First-principles data

| Crystal | Symmetry | Case | Functional | Remark | Calculated lowest direct bandgap [eV] | lab value |
|---|---|---|---|---|---|---|
| ordered Sn0.5Ge0.5C | Cm, No. 8 | biaxially strained by +0.5% in the (001) plane | HSE06@PBE | - | 2.745 | - |
| BVO4 | I-4 | +0.8% uniaxial strain along [110] | r2SCAN meta-GGA | - | 3.289 | - |
| TiSnPb2O6 | P4mm, No. 99 | biaxially strained by -3% in the (001) plane | DFT (PBEsol) | - | 1.934 | - |
| AlGa2N3 | P3m1, No. 156 | at 8 gigapascals | HSE06@PBE | - | 3.991 | AlGa2N3 (alloy, P63mc): band gap 4.09 eV (film, photoluminescence peak) |
| magnesium scandium selenide (MgSc2Se4) | - | two-dimensional structure | HSE06 hybrid DFT | - | 2.727 | - |
| Al2GaN3 | P3m1, No. 156 | biaxially strained by +3% in the (0001) plane | PBE+D3(BJ) | - | 2.554 | Al2GaN3 (alloy, P63mc): band gap 4.87 eV (film, optical transmittance and reflectance) |
| strontium aluminum tantalate (Sr2AlTaO6) | P4/mmm, No. 123 | - | HSE06 hybrid DFT | - | 2.970 | - |
| LaInO3 | R-3c | -2% uniaxial strain along [0001] | DFT (PBE) | - | 2.716 | - |
| sodium bismuth titanate (NaBiTi2O6) | R3, No. 146 | - | HSEsol | - | 3.965 | Na0.5Bi0.5TiO3 (alloy, R3c): optical gap 3.03 eV (ceramic, direct-gap Tauc plot, UV-visible Tauc plot) |
| BaSrZr2O6 | P4/mmm | +5.4% shear strain between [100] and [001] | optB86b-vdW | - | 3.136 | - |
| ordered Sn0.25Ge0.5Si0.25O2 | P2/m, No. 10 | biaxially strained by +0.5% in the (001) plane | DFT (PBEsol) | - | 1.651 | - |
| ordered Sn0.5Ge0.25Si0.25O2 | I-4, No. 82 | - | AM05 | - | 1.606 | - |
| ordered W0.5Mo0.5O3 | Imma, No. 74 | +1.5% [010] uniaxial strain | AM05 | doubtful: the gap is so narrow that the bands may be crossed or inverted | 0.038 | - |
| ordered Sn0.375Ge0.625Se0.875Te0.125 | Pm, No. 6 | - | HSE06@PBE | - | 1.064 | - |
| pyrochlore cadmium pyrotantalate | - | [001], [110] shear strain component = +4.5% | HSE06@PBE | - | 4.073 | - |
| MgBe2As2 | P-3m1 | - | DFT (PBEsol) | - | 2.420 | - |